manganotantalite (MnTa2O6): theory against experiment

Curie-Weiss temperature: calculated: r2SCAN+U -11 K | lab: -22 K (ceramic, Curie-Weiss fit 90-300 K)
Static dielectric constant: calculated: r2SCAN+U and HSE06 18.7 | lab: 20.3 (ceramic, microwave frequency)
Volume: calculated: r2SCAN+U 11.83 Å³/atom | lab: 11.71 Å³/atom (diffraction)
Density: calculated: r2SCAN+U 8 g/cm³ | lab: 8.003 g/cm³ (manganotantalite, given as specific gravity); 8.02 g/cm³ (columbite, X-ray density)